{"compound": "monoclinic AgAl2Cl7", "space_group": "C2", "method": "HSE", "computed smallest valence-to-conduction band separation at the same k-point [eV]": 5.44}
{"compound": "orthorhombic strontium tantalum oxynitride", "space_group": "Ima2", "method": "HSE", "computed smallest valence-to-conduction band separation at the same k-point [eV]": 1.86, "density [g/cm^3]": 8.02, "ΔE vs. competing phases [meV/atom]": -36, "experiment": "SrTaO2N (tetragonal perovskite, I4/mcm): band gap = 2.1 eV (powder, diffuse reflectance)"}
{"compound": "rhombohedral cesium antimony chloride", "space_group": "R3m", "method": "HSE", "computed smallest valence-to-conduction band separation at the same k-point [eV]": 3.93, "experiment": "Cs3Sb2Cl9 (orthorhombic beta phase, Pnma): optical gap = 2.98 eV (UV-vis diffuse reflectance)"}
{"compound": "rhombohedral CrMoCl6", "space_group": "R3", "method": "HSE", "computed smallest valence-to-conduction band separation at the same k-point [eV]": 2.65}
{"compound": "monoclinic Bi(OH)2F", "space_group": "P2_1/m", "method": "HSE", "computed smallest valence-to-conduction band separation at the same k-point [eV]": 5.06, "density [g/cm^3]": 6.68, "ΔE vs. competing phases [meV/atom]": 55}
{"compound": "monoclinic aluminum metaphosphate", "space_group": "C2/c", "method": "r²SCAN", "computed smallest valence-to-conduction band separation at the same k-point [eV]": 6.78}
{"compound": "Rb2Te", "space_group": "P63/m", "method": "r2SCAN+rVV10", "computed smallest valence-to-conduction band separation at the same k-point [eV]": 0.89}
{"compound": "cubic indium(I) iodide", "space_group": "Fm-3m", "method": "r²SCAN", "computed smallest valence-to-conduction band separation at the same k-point [eV]": 1.46}
{"compound": "LiTl2LuF6", "space_group": "P63mc", "method": "HSE", "computed smallest valence-to-conduction band separation at the same k-point [eV]": 5.96, "computed electronic band gap E_g with SOC included [eV]": 5.61, "density [g/cm^3]": 6.93, "ΔE vs. competing phases [meV/atom]": 34}
{"compound": "tetragonal BaCu2Se2", "space_group": "I4/mmm", "method": "HSE", "computed smallest valence-to-conduction band separation at the same k-point [eV]": 1.19, "experiment": "BaCu2Se2 (Pnma): band gap = 1.63 eV (diffuse reflectance)"}
{"compound": "GaAlS3", "space_group": "Cc", "method": "r2SCANh", "computed smallest valence-to-conduction band separation at the same k-point [eV]": 3.43, "density [g/cm^3]": 2.93, "ΔE vs. competing phases [meV/atom]": 10}
{"compound": "cubic Rb2GeBr6", "space_group": "Fm-3m", "method": "HSE", "computed smallest valence-to-conduction band separation at the same k-point [eV]": 1.46}
{"compound": "orthorhombic phosphorus oxynitride", "space_group": "Fmm2", "method": "r2SCAN+rVV10", "computed smallest valence-to-conduction band separation at the same k-point [eV]": 6.07}
{"compound": "BaCuInP2", "space_group": "I-4m2", "method": "HSE", "computed smallest valence-to-conduction band separation at the same k-point [eV]": 0.97}
{"compound": "monoclinic Ag3NbO4", "space_group": "P2/c", "method": "HSE", "computed smallest valence-to-conduction band separation at the same k-point [eV]": 2.21}
{"compound": "orthorhombic LiAgO2", "space_group": "Imm2", "method": "HSE", "computed smallest valence-to-conduction band separation at the same k-point [eV]": 2.28}
{"compound": "orthorhombic SrIn2Po4", "space_group": "Cccm", "method": "HSE", "computed smallest valence-to-conduction band separation at the same k-point [eV]": 1.40}
{"compound": "tetragonal BeGeN2", "space_group": "I-42d", "method": "r²SCAN", "computed smallest valence-to-conduction band separation at the same k-point [eV]": 3.85, "experiment": "BeGeN2 (Pmc21): band gap = 4.9 eV (powder, diffuse reflectance)"}
{"compound": "trigonal BaMg2F6", "space_group": "P-31m", "method": "HSE", "computed smallest valence-to-conduction band separation at the same k-point [eV]": 9.08, "density [g/cm^3]": 3.67, "ΔE vs. competing phases [meV/atom]": -3}
{"compound": "SrCaSn", "space_group": "Pnma", "method": "HSE", "computed smallest valence-to-conduction band separation at the same k-point [eV]": 0.67}
{"compound": "monoclinic KSbB2O6", "space_group": "Cc", "method": "HSE", "computed smallest valence-to-conduction band separation at the same k-point [eV]": 5.24}
{"compound": "Cs2PtI6", "space_group": "Fm-3m", "method": "r2SCAN+rVV10", "computed smallest valence-to-conduction band separation at the same k-point [eV]": 0.59, "experiment": "optical gap = 1.3 eV (powder, UV-vis-NIR with integrating sphere)"}
{"compound": "Sr3LaP3", "space_group": "R3c", "method": "HSE", "computed smallest valence-to-conduction band separation at the same k-point [eV]": 1.92}
{"compound": "tetragonal Cs2PdF4", "space_group": "I4/mmm", "method": "HSE", "computed smallest valence-to-conduction band separation at the same k-point [eV]": 4.61}
{"compound": "orthorhombic Li2TeI4", "space_group": "Cmcm", "method": "HSE", "computed smallest valence-to-conduction band separation at the same k-point [eV]": 1.70}
{"compound": "Cs2SnBr2Cl2", "space_group": "I4/mmm", "method": "HSE", "computed smallest valence-to-conduction band separation at the same k-point [eV]": 2.03}
{"compound": "cubic magnesium germanide", "method": "HSEsol", "computed smallest valence-to-conduction band separation at the same k-point [eV]": 1.76, "density [g/cm^3]": 3.16, "ΔE vs. competing phases [meV/atom]": -70, "experiment": "smallest direct gap = 1.64 eV, density = 3099 kg/m³ (antifluorite)"}
{"compound": "orthorhombic MgInPTe", "space_group": "Pmn2_1", "method": "HSEsol", "computed smallest valence-to-conduction band separation at the same k-point [eV]": 1.96, "density [g/cm^3]": 4.32, "ΔE vs. competing phases [meV/atom]": 49}
{"compound": "tetragonal CsNiF4", "space_group": "P4/mbm", "method": "r2SCAN+U", "computed smallest valence-to-conduction band separation at the same k-point [eV]": 1.64}
{"compound": "Cs2RbBiCl6", "space_group": "Fm-3m", "method": "HSE", "computed smallest valence-to-conduction band separation at the same k-point [eV]": 4.94}
{"compound": "monoclinic AcNpO4", "space_group": "P2_1/c", "method": "GGA-PBEsol", "computed smallest valence-to-conduction band separation at the same k-point [eV]": 0.08}
{"compound": "tetragonal iron oxychloride", "space_group": "P4_2/m", "method": "r2SCAN+rVV10", "computed smallest valence-to-conduction band separation at the same k-point [eV]": 1.51}